First-principles data

Ag2Al [P21/m]
functional: HSE06
V/N: 16.9 A^3/atom

AsSeCl [P3m1], (0001) biaxial strain, ε = +3%
functional: r2SCAN+D3(BJ)
V/N: 24.8 A^3/atom

Ru-Ni-Ag-Al compound RuNi2AgAl4 [P4/mmm]
functional: SCAN
V/N: 12.9 A^3/atom

Sr-La-Ag-Sn compound SrLaAgSn [F-43m]
functional: PBEsol
V/N: 29.0 A^3/atom

LiAgAl2Se4 [I-4]
functional: HSEsol
V/N: 23.3 A^3/atom

potassium lithium copper bromide KLiCu2Br4 [I222], uniaxial [010] strain of +0.5%
functional: HSE06
V/N: 29.5 A^3/atom

In2Ga2P3As [P3m1]
functional: r²SCAN
V/N: 23.6 A^3/atom

HgZn3Se2Te2 [R3m], uniaxial [1-100] strain of +1%
functional: PBEsol+D3
V/N: 26.6 A^3/atom

cesium strontium ruthenium oxide Cs2SrRuO6 [Fm-3m]
functional: r²SCAN
V/N: 16.7 A^3/atom

Ti4InSiC2 [P-6m2]
functional: PET-OMat-S (machine-learned potential)
V/N: 14.1 A^3/atom

platinum nickel silicide PtNiSi [P3m1]
functional: HSEsol
V/N: 13.0 A^3/atom

Cu-In-Sn compound CuInSn [P4_2/mmc]
functional: LDA
V/N: 20.5 A^3/atom

GeSi3 [Cmme]
functional: SOGGA
V/N: 21.7 A^3/atom

1T-TiTe2 [P-3m1], +1.5% uniaxial strain along [1-100]
functional: SCAN+rVV10
V/N: 27.4 A^3/atom
measured: unstrained TiTe2 (P-3m1): volume 26.76 Å³/atom (diffraction)

cubic Cs2NaAlF6 [Fm-3m], (001) biaxial strain, ε = +1%
functional: PBEsol
V/N: 15.9 A^3/atom
measured: unstrained Cs2NaAlF6 (R-3m): volume 16.42 Å³/atom (diffraction)

tantalum nitride Ta4N3 [I4/mmm], uniaxial [001] strain of +2.4%
functional: r2SCAN+SOC
V/N: 11.9 A^3/atom

GeSiC2 [P-6m2], uniaxial [1-100] strain of +1.5%
functional: GFN1-xTB (tight binding)
remark: doubtful: it relaxed to a cell whose proportions differ from the given one's by over 8%
V/N: 18.4 A^3/atom

CaPtGe [P63/mmc]
functional: r2SCAN+SOC
V/N: 21.4 A^3/atom
measured: CaPtGe (Pnma): volume 19.59 Å³/atom (diffraction)

tetragonal KHF2
functional: PBEsol
V/N: 13.4 A^3/atom
measured: volume 13.68 Å³/atom (diffraction)

LaGa2 [I41/amd]
functional: r²SCAN
V/N: 23.8 A^3/atom
measured: LaGa2 (P6/mmm): volume 23.79 Å³/atom (diffraction)

HgI2 [Cmc21], at 2 GPa
functional: rVV10
V/N: 35.3 A^3/atom
measured: HgI2 (Cmc21) at ambient pressure: volume 40.75 Å³/atom (diffraction)

BaRu2BGe2 [P4/mmm]
functional: PBEsol
V/N: 17.7 A^3/atom

ScBiS3 [P21/m]
functional: WC
V/N: 24.9 A^3/atom

cadmium zinc telluride CdZn4Te5 [P3m1], (0001) biaxial strain, ε = -1%
functional: PET-OMat-S (machine-learned potential)
V/N: 30.4 A^3/atom